First-principles data

Formula & Symmetry & Case & Theory & Remark & EA [eV] & experimental value \\
\hline
cesium selenide & - & (010) slab, about 10 Å thick, with Tl for the outermost Cs & HSEsol & - & 2.11 & - \\
Ge$_{2}$PtSe$_{2}$Te$_{2}$ & C2/m & nanosheet, 3 layers & TASK & - & 4.53 & - \\
YScN2 & I41/amd & (001) surface, 7.0 Å film & TASK & - & 1.67 & - \\
Cs2SnCl3Br & I4mm & (100) surface, 8.2 Å film & GGA-PBEsol & - & 2.60 & - \\
double perovskite Ca$_{2}$NiWO$_{6}$ & - & (010)-oriented surface, 8.3 Å film & r²SCAN & - & 4.01 & - \\
LiCdInSe$_{3}$ & Cm & (010)-oriented surface, 4.2 Å film & GGA-PBEsol & - & 3.84 & - \\
α-TeO2 & P41212 & (101) surface, 12.2 Å film & LDA & - & 3.83 & - \\
Cu$_{2}$SnCl$_{6}$ & R3 & nanosheet, 4 layers & rVV10 & doubtful & 5.82 & - \\
SnAg$_2$BeS$_4$ & I-4 & (100) slab, 11.3 Å film & HSE06 & - & 3.55 & - \\
PbO & P212121 & (001) surface, 13.0 Å film & HISS & - & 2.45 & - \\
MoSn$_{4}$S$_{10}$ & C2/m & nanosheet, 2 layers & HSE06 & doubtful & 6.22 & - \\
scandium aluminate & - & (010) slab, about 8 Å thick (on the ordered crystal's own axes), with Y for the outermost Sc & GGA-PBEsol & - & 1.53 & - \\
V$_{2}$MoO$_{6}$ & P4$_{2}$/mnm & (101)-oriented surface, 8.1 Å film & HSE06 & - & 5.19 & - \\
ordered Cd$_{0.5}$Zn$_{0.5}$O & Cmc2$_{1}$ & (010)-oriented surface, 12.6 Å film & r²SCAN & - & 5.19 & - \\
Ag2HgGeS2Te2 & Fmm2 & (110) surface, 6.0 Å film & GGA-PBEsol & - & 4.19 & - \\
CaCu$_{2}$O$_{3}$ & Pmmn & (100)-oriented surface, 4.1 Å film & SG4 & - & 4.33 & - \\
Ti$_{2}$Fe$_{3}$Sb$_{2}$ & R3m & (11$\bar{2}$0)-oriented surface, 6.3 Å film & r2SCAN+rVV10 & - & 4.27 & - \\
PbSn$_{5}$Te$_{6}$ & C2/m & (010)-oriented surface, 20.1 Å film & r²SCAN & - & 4.27 & - \\
AgCrP2S6 & P2/c & sheet, 2 layers & HSE06 & not the ground state & 4.47 & - \\
Zn2GaNO2 & Cmc21 & (100) surface, 4.8 Å film & HSE06 & - & 3.09 & - \\
Mg$_{2}$ZnS$_{2}$Se & Cmc2$_{1}$ & (100)-oriented surface, 11.9 Å film & TM & - & 3.01 & - \\
germanium monosulfide & - & nanosheet & WC & - & 3.39 & - \\
Sc2In3N5 & R3m & (11-20) surface, 5.2 Å film & HISS & - & 3.24 & - \\
ordered MoSe$_{0.5}$Te$_{1.5}$ & P2/m & nanosheet, 2 layers & HSE12 & - & 3.93 & - \\
CsAuTeSe$_{2}$ & C2/c & (001)-oriented surface, 7.3 Å film & HSE06 & - & 2.87 & - \\
AlSiO$_{3}$ & P$\bar{3}$1m & (10$\bar{1}$0)-oriented surface, 16.4 Å film & r²SCAN & - & 1.70 & - \\
YCuS$_{2}$ & Pnma & (100)-oriented surface, 13.3 Å film & r²SCAN & - & 3.54 & - \\
epsilon-indium monoselenide & - & nanosheet, 1 layer & HSE06@PBE & - & 4.09 & InSe (layered, R3m): electron affinity 4.45 eV (few layers) \\
In2GaP2As & I-4m2 & (100) surface, 4.1 Å film & r²SCAN & - & 3.76 & - \\
La$_{3}$CuO$_{6}$ & - & (110) slab, about 10 Å thick (on the ordered crystal's own axes) & LDA & - & 4.82 & - \\
FeAuSb$_{4}$ & P2$_{1}$/c & (001)-oriented surface, 12.9 Å film & HSE12 & doubtful & 3.98 & - \\
rhombohedral chromium(III) chloride & R$\bar{3}$ & nanosheet, 2 layers & HSE06 & - & 4.56 & - \\